Computed values

RuAs (ruthenium arsenide) (No. 62) by r2SCAN meta-GGA => volume 15.2 Å3/atom
SrPd5As3 (No. 63) by r2SCAN meta-GGA => volume 18.5 Å3/atom
MgBe2As2 (P-3m1) by r2SCAN meta-GGA => volume 15.9 Å3/atom
ordered ZnSe0.75S0.25 (No. 160) by r2SCAN+rVV10 => volume 21.6 Å3/atom
Na3Sn2 (No. 166) by r2SCAN meta-GGA => volume 28.7 Å3/atom
ZnSnBi2 (No. 122) by r2SCAN+rVV10 => volume 34.1 Å3/atom
Sc5Mg4 (No. 139) by DFT (PBEsol) => volume 23.0 Å3/atom
clinopyroxene zinc metasilicate by r2SCAN meta-GGA => volume 11.1 Å3/atom [expt.: volume 11.05 Å³/atom (diffraction)]
Zr4GeTe5 (R-3m) by r2SCAN+rVV10 => volume 27.2 Å3/atom
CuInSeS (No. 24) by HSE06 hybrid DFT => volume 23.1 Å3/atom
TbCuAl (No. 189) by r2SCAN meta-GGA => volume 19.0 Å3/atom
Sc6AsS3 (C2/m) by r2SCAN meta-GGA => volume 20.5 Å3/atom
InSiS3 (R-3) by r2SCAN+rVV10 => volume 21.7 Å3/atom
Cu2ZrSe2S (No. 12) by r2SCAN meta-GGA => volume 20.5 Å3/atom
KPbPS4 (No. 62) by r2SCAN+rVV10 => volume 25.5 Å3/atom [expt.: volume 26.24 Å³/atom (diffraction)]
Nb4CoGe (No. 124) by r2SCAN meta-GGA => volume 16.3 Å3/atom
Mn3P (I-4) by r2SCAN meta-GGA => volume 13.1 Å3/atom [expt.: volume 12.13 Å³/atom (diffraction)]
Ca2Pt2Zn (No. 71) by r2SCAN+rVV10 => volume 20.6 Å3/atom
Sr7Tl3N2 (No. 65) by r2SCAN meta-GGA => volume 29.9 Å3/atom
Lu3AlO6 (No. 148) by r2SCAN meta-GGA => volume 12.5 Å3/atom
Co5Ni3Al18 (No. 8) by r2SCAN meta-GGA => volume 13.6 Å3/atom
InGaS3 (No. 169) by r2SCAN+rVV10 => volume 23.3 Å3/atom
Cs2PaF6 (Cmcm) by r2SCAN+rVV10 => volume 19.4 Å3/atom
Ca2VN3 (C2/c) by r2SCAN meta-GGA => volume 14.0 Å3/atom [expt.: volume 14.09 Å³/atom (293 K, diffraction)]